Simulation summary

PBEsol run on fluorite-type FeSi2, +1% biaxial strain parallel to (111) finished: average volume per atom = 12.9 Å^3/atom; vs experiment: unstrained FeSi2 (P4/mmm): volume = 12.88 Å³/atom (diffraction)
r²SCAN-L run on MgV3Fe8 (R3m) (remark: doubtful) finished: net spin moment = 1.15 Bohr magnetons per atom
MACE-MPA-0 (machine-learned potential) run on Mo4Al2Nb3 (#164) finished: lowest optical phonon frequency at Γ (imaginary shown as negative) = 79.43 cm⁻¹
PET-MAD-S 1.6+D3(BJ) (machine-learned potential) run on Zn3Hg3Se4Te2 (#8), -0.8% biaxial strain parallel to (100) finished: strain energy = 0.836 meV atom⁻¹, mean biaxial stress (tension positive) = -0.591 GPa
MACE-MPA-0 (machine-learned potential) run on GaScY6N8 (#10), +1.5% biaxial strain parallel to (001) finished: average volume per atom = 14.1 Å^3/atom
PBEsol run on Ag3Hf5 (#123) finished: ΔEf = -0.09 eV/atom
optB88-vdW run on PbGaCa (#194) finished: calculated bandgap = 0.00 eV
HSE06 run on SiBiTe3 (#11) (remark: doubtful: it includes the strain energy of another functional's geometry) finished: ΔEf = -0.03 eV/atom
MACE-MPA-0 (machine-learned potential) run on SrB2PbO6 (#148) finished: lowest optical phonon frequency at Γ (imaginary shown as negative) = 90.51 cm⁻¹
HSE12 run on TaGaO4 (#30) (remark: doubtful: it includes the strain energy of another functional's geometry) finished: energy relative to the P2/c ordering = 27.61 meV atom⁻¹
vdW-DF3-opt2 run on Sr3Hg2P4 (C2/m), +3% biaxial strain in the (010) plane finished: average volume per atom = 25.4 Å^3/atom
SevenNet-l3i5 (machine-learned potential) run on RhNaCl6 (#148) finished: average volume per atom = 26.7 Å^3/atom
evGW0@r²SCAN run on Al7P6Sb (#8) finished: calculated bandgap = 1.49 eV
r2SCAN run on NaLaTi2O6 (P4/mmm), -2% biaxial strain in the (100) plane (remark: doubtful) finished: orientationally averaged effective hole mass (harmonic average) = 1.209 mₑ
revM11 run on Ba3PbO4 (Cmmm) finished: calculated bandgap = 7.96 eV
r²SCAN+D3(BJ) run on C10H4F3NO2S (#14) finished: minimum distance from F to its nearest neighbors = 1.346 Å, largest F–ligand distance in the first coordination shell = 1.355 Å